First-principles data

- NbZr2HfO8 (space group I-4, no. 82), -1% uniaxial strain along [001]: DFT (PBE) (remark: doubtful) density of states within about 0.4 eV of the Fermi energy 0.328 states/eV per atom
- cubic SrSnO3 (space group Pm-3m): rigid-ion Morse (force field) G_VRH 92.96 GPa, Young's modulus (Voigt–Reuss–Hill average) 232.5 GPa, elastic stiffness coefficient c11 288.4 GPa, elastic stiffness coefficient c12 88.63 GPa, elastic stiffness coefficient c44 88.63 GPa, Poisson's ratio νH in the Hill approximation 0.250
- Au3In (space group Cmmm): r2SCAN meta-GGA (remark: doubtful) density of states within about 0.2 eV of the Fermi energy 0.231 states/eV per atom, average Fermi velocity 13.06 10⁵ m/s
- Al6Pt3Co (space group P3m1, no. 156), +0.8% biaxial strain in the (0001) plane: DFT (PBEsol) computed bandgap energy 0.00 eV
- Al5Cd (space group P2/m, no. 10): MACE-MPA-0 (machine-learned potential) volume per atom 17.6 Å³ per atom
- CuZnO2 (space group P3m1): MACE-MPA-0 (machine-learned potential) elastic stiffness coefficient c44 20.03 GPa
- CoLiCs2F6 (space group R-3m, no. 166), +2% biaxial strain in the (0001) plane: DFT (PBEsol) max. atomic spin moment ms 2.982 μB, E_strain 2.323 meV atom⁻¹, mean in-plane stress σ∥ (positive = tensile) 1.363 GPa
- ordered Cd0.2Mg0.8S0.6Se0.4 (space group R3m, no. 160): DFT (PBEsol) orientationally averaged effective hole mass (harmonic average) 0.574 m₀
- NbS2 (space group P-3m1), at 8 GPa: GFN1-xTB (tight binding) density of states within about 0.2 eV of the Fermi energy 0.992 states/eV per atom, average Fermi velocity 2.502 10⁵ m/s, relative enthalpy ΔH (vs. trigonal-prismatic 2H) -28.69 meV atom⁻¹
- ZrSi3C2Ge2 (space group P3m1): r2SCAN meta-GGA lattice parameter along the a axis 3.222 angstrom, cell length c 13.49 angstrom, density 4.721 g/cc, mean NN distance 2.111 angstrom
- HfZrTi2N4 (space group Pmmm), +1.6% biaxial strain in the (010) plane: DFT (PBEsol) density of states within about 0.2 eV of the Fermi energy 0.407 states/eV per atom, E_strain 11.29 meV atom⁻¹, mean in-plane stress σ∥ (positive = tensile) 9.822 GPa
- ordered W0.8Mo0.2C (space group Cm, no. 8), -2% uniaxial strain along [010]: DFT-LDA density of states within about 0.2 eV of the Fermi energy 0.162 states/eV per atom
- PbGeO2 (space group P4/nmm, no. 129): DFT (PBE) (remark: doubtful: it includes the strain energy of another functional's geometry) E_form -1.03 eV per atom
- NbVC2 (space group R-3m, no. 166): SevenNet-l3i5 (machine-learned potential) E_form -0.45 eV per atom
- SnVAs2Cl2 (space group P2/m, no. 10), at 1 GPa: DFT-LDA density of states within about 0.2 eV of the Fermi energy 0.570 states/eV per atom, spin polarisation near the Fermi level 28.31 %, max. atomic spin moment ms 0.466 μB
- In2Al4AsPSb4 (space group P3m1): PET-OMAD-S+D3(BJ) (machine-learned potential) lowest zone-center optical phonon frequency (negative if imaginary) 23.87 cm-1
- RuTi2Sr3O9 (space group P4/mmm, no. 123): DFT-LDA total magnetic moment per atom 0.00 μB/atom
- Sn2HfBa3O9 (space group P4/mmm, no. 123): PW91 (remark: doubtful) orientationally averaged effective hole mass (harmonic average) 1.473 m₀
- Sn6S (space group P-31c), +0.5% biaxial strain in the (0001) plane: GFN1-xTB (tight binding) E_strain 0.945 meV atom⁻¹, mean in-plane stress σ∥ (positive = tensile) 1.300 GPa
- cubic VN: RPBE volume per atom 8.9 Å³ per atom [measured: volume = 8.79 Å³/atom (diffraction)]
- C15 ZrV2 (space group Fd-3m): SevenNet-0 (machine-learned potential) bulk elastic modulus 138 GPa [measured: bulk modulus = 135.1 GPa (resonant ultrasound spectroscopy)]
- alpha-SnCN2H5I3 (space group Amm2), -1.5% uniaxial strain along [010]: r2SCAN meta-GGA volume per atom 21.6 Å³ per atom [measured: unstrained SnCN2H5I3 (Amm2): volume = 21.13 Å³/atom (340 K, diffraction)]
- 4H-ZnS, started as P63mc (form 1): DFT (PBE) volume per atom 20.2 Å³ per atom [measured: volume = 19.81 Å³/atom (4-layer polytype, diffraction)]
- WSSe, nanosheet: GFN1-xTB (tight binding) computed lowest direct band-gap energy E_dir 2.101 eV